| Crystal | Space group | Case | Method | Remark | Result | expt. |
|---|---|---|---|---|---|---|
| NaRuO₂ | R3̄m, rhombohedral | - | r2SCAN+rVV10 | - | density 6.11 g/cm³; energy above competing phases 69 meV/atom; cohesive energy 4.72 eV/atom; states at Fermi level 0.34 per eV per atom | - |
| Cs₄PbSn₃ | Cc, monoclinic | - | r2SCAN | - | formation energy -0.41 eV/atom | - |
| CsAs₂F₇ | Fmm2, orthorhombic | - | r2SCAN | - | magnetic moment 0.00 μB/atom | - |
| BaFeO₃ | C2/c, monoclinic | - | r2SCAN+U | - | volume 13.5 Å³/atom | BaFeO3 (R3m): volume 13.08 Å³/atom (293 K, diffraction) |
| tetragonal zircon bismuth orthovanadate | I4₁/amd, tetragonal | - | r2SCAN | - | bulk modulus 125 GPa | BiVO4 (C2/c): bulk modulus 150 GPa |
| K₂LaBiSe₄ | C2, monoclinic | - | r2SCAN+rVV10 | - | formation energy -1.44 eV/atom | - |
| TlAgHfSe3 | Cmcm | - | r2SCAN | - | calculated band gap 0.94 eV | - |
| NiS₂ (nickel disulphide) | C2/m, monoclinic | - | PBE | - | magnetic moment 0.00 μB/atom | - |
| Eu₂O₂(CO₃) | Cmcm, orthorhombic | U: 5, valence: 3 | r2SCAN+U, with Eu³⁺ and U = 5 eV | - | position of the highest filled 4f level by r2SCAN+U -3.6 eV; position of the lowest empty 4f level by r2SCAN+U 2.2 eV | - |
| Tl₂HgZnF₆ | R3̄, rhombohedral | - | HSE06 | - | calculated least direct gap 4.68 eV; density 7.98 g/cm³; energy above competing phases 10 meV/atom | - |
| Mn₂C | P3̄1m, trigonal | - | r2SCAN | - | volume 10.4 Å³/atom | - |
| RbHSO₄·H₂O | P1, triclinic | - | rev-vdW-DF2 | - | formation energy -1.43 eV/atom | - |
| Cs₂PdBr₅ | I4mm, tetragonal | - | HSEsol | - | magnetic moment 0.00 μB/atom | - |
| BaNiRuAs₂ | I4̄m2, tetragonal | - | r2SCAN | the magnetic order is undecided | largest atomic moment 0.27 μB; magnetisation 0.06 T; size of the spin polarisation at Fermi level 27 %; lead of parallel spins over the best other order 0.0 meV per magnetic atom | - |
| AcRu2Ge2 | I4/mmm | - | r2SCAN | - | states at Fermi level 0.325 per eV per atom | - |
| KDyS₂ | R3̄m, rhombohedral | - | vdW-DF3-opt2 | 4f moments left out | magnetic moment 0.00 μB/atom | - |
| Cu₂CdSnTe₄ | I4̄2m, tetragonal | - | r2SCAN+rVV10 | - | shear modulus 20 GPa; Young's modulus 54 GPa | - |
| KSr2ScSe4 | C2/m | - | HSE06 | - | calculated band gap 2.21 eV | - |
| Cs₂NaCeBr₆ | Fm3̄m, cubic | - | PBEsol | - | energy to lift an f electron into the empty bands, in the Hubbard-I limit 3.7 eV | - |
| kermesite (antimony oxysulfide) | - | - | r2SCAN+rVV10 | - | formation energy -0.70 eV/atom | - |
| Ca₂GaSi | Amm2, orthorhombic | - | r2SCAN | - | density 2.96 g/cm³; energy above competing phases -18 meV/atom; cohesive energy 3.52 eV/atom; states at Fermi level 0.28 per eV per atom | - |
| cubic yttrium oxide fluoride | F4̄3m, cubic | - | r2SCAN | - | calculated band gap 6.31 eV | YOF (R-3m): band gap 7.2 eV (powder) |
| Ta2Ni3P | P63/mmc | - | r2SCAN | - | density 12.53 g/cm³; cohesive energy 6.03 eV/atom; states at Fermi level 0.532 per eV per atom | - |
| AgCoCl₂ | P3̄m1, trigonal | - | r2SCAN+rVV10 | - | magnetic moment 0.00 μB/atom | - |